How well do first-principles methods describe BaHo2NiO5 (Immm)?

Volume
- calculated, r²SCAN+U: 13.49 Å³/atom
- calculated, DFT-PBE: 13.72 Å³/atom
- calculated, DFT (r2SCAN): 13.41 Å³/atom
- calculated, hybrid DFT (HSE06): 13.43 Å³/atom
- experiment: 13.48 Å³/atom (diffraction)
- experiment: 13.66 Å³/atom (diffraction)